formula; symmetry; system; functional; remark; result; measured
In2NTe; No. 166; -; PET-OMat-S (machine-learned potential); without LO-TO splitting; highest Γ-point phonon frequency 156 cm^-1; -
InGaAl2S6; No. 8; -; PBEsol; -; theoretical energy gap 0.99 eV; -
HfNb5N6; No. 187; -; r²SCAN; -; electronic DOS in a window of about ±0.4 eV centered on the Fermi energy 0.228 states/eV per atom; -
MgZnO2; P-4m2; -; AM05; -; cell volume per atom 11.9 Å^3/atom; -
titanium(IV) oxide; No. 227; -; PBEsol; -; theoretical smallest direct gap 3.287 eV; TiO2 (anatase, I41/amd): smallest direct gap 3.5 eV
ZrSiC2; No. 160; -; GLLB-SC; -; mh* (harmonic average over directions) 0.999 m₀; -
La2Co2AlAs; No. 99; -; LAK; -; net magnetization 0.28 μ_B/atom; -
Ge4SSe2Te; Pm; +2% biaxial strain in the (001) plane; GW (G₀W₀@PBE); -; theoretical smallest direct gap 1.111 eV; -
Si2GeSn; No. 115; uniaxial [110] strain of +1.6%, laterally clamped; PET-OMAD-S (machine-learned potential); -; "strain energy 1.892 meV atom⁻¹; uniaxial stress (+ tensile, − compressive) 1.588 GPa"; -
In2Ga3As5; No. 160; -; PBEsol; -; cell volume per atom 24.9 Å^3/atom; -
anatase-type zirconium(IV) oxide; No. 141; -; SevenNet-0 (machine-learned potential); -; cell volume per atom 14.9 Å^3/atom; ZrO2 (P21/c): volume 11.70 Å³/atom (diffraction)
1T-hafnium(IV) selenide; No. 164; -; optB88-vdW; -; cell volume per atom 25.7 Å^3/atom; -
InGaO3; No. 12; -; HSE06@PBE; -; theoretical smallest direct gap 3.029 eV; band gap 3.3 eV (β-Ga2O3 type, approximate)
B1 cadmium monoxide; -; -; PBE+D3; doubtful; electronic DOS in a window of about ±0.4 eV centered on the Fermi energy 0.050 states/eV per atom; -
SnGe5N8; No. 166; -; PW91+SOC; -; theoretical energy gap 1.54 eV; -
MgCdSe2; R3m; +0.5% biaxial strain in the (10-10) plane; PBE; doubtful; "average high-frequency dielectric constant 5.930; orientationally averaged refractive index in the long-wavelength limit 2.435"; -
TaMnSi; Ima2; -; PBE; -; maximum local spin moment 1.470 μ_B; -
RuCoNi2Si8; No. 10; ε_biax = -3% in the (001) plane; LDA; -; "lattice parameter a 6.438 Å; unit-cell edge length b 3.659 Å; unit-cell parameter c 6.793 Å; ρ 5.509 g/cm³; average nearest-neighbor distance 2.275 Å; minimum first-shell coordination distance d_min of Si 2.258 Å"; -
SrPtZn; No. 46; -; PBE; -; largest Zn–ligand distance in the first coordination shell 2.783 Å; -
Sn2CuO3; P4/nmm; -; PBEsol; doubtful: it includes the strain energy of another functional's geometry; ΔEf -1.04 eV atom⁻¹; -
2H-zinc monoselenide; -; uniaxial strain ε = +1% along [0001]; PBEsol; -; average strain perpendicular to the loading direction -0.254 %; -
Ge2CO2; -; sheet, -1.5% biaxial strain in its plane; PBE+D3; -; theoretical smallest direct gap 1.781 eV; -
PdPtSe4O10; P-1; +1.6% uniaxial strain along [001]; rVV10; -; "largest Pd–ligand distance in the first coordination shell 2.065 Å; average strain perpendicular to the loading direction -0.450 %"; -
GeBiSbSe4; No. 160; -; rev-vdW-DF2; doubtful; electronic DOS in a window of about ±0.2 eV centered on the Fermi energy 0.261 states/eV per atom; -
Ir2Cu; I4/mcm; -; PBE; -; cell volume per atom 13.9 Å^3/atom; -
Fe2Co3Ni3; No. 99; -; r²SCAN; -; "electronic DOS in a window of about ±0.2 eV centered on the Fermi energy 0.642 states/eV per atom; spin polarisation in the vicinity of the Fermi level -55.36 %; maximum local spin moment 3.041 μ_B"; -
In4SbBi3; No. 51; -; PBE; -; cell volume per atom 30.7 Å^3/atom; -
InGaPAs; No. 6; ε_biax = +2.4% in the (100) plane; optB88-vdW; -; cell volume per atom 25.9 Å^3/atom; -
ScNbC2; P4/mmm; -; PBE; -; cell volume per atom 11.6 Å^3/atom; -
Cs2LiGaCl6; No. 123; cell parameters taken from Cs2LiGaBr6; PBEsol; -; "average nearest-neighbor distance 2.707 Å; average distance from the Cl site to its first coordination shell 2.572 Å"; -
ScSbO4; No. 141; -; LDA; -; wavenumber of the lowest-lying optical phonon at the Brillouin zone centre (negative if imaginary) 52.78 cm^-1; -
Ag2NiO2; No. 166; -; RPBE; -; cell volume per atom 12.9 Å^3/atom; volume 11.82 Å³/atom (diffraction)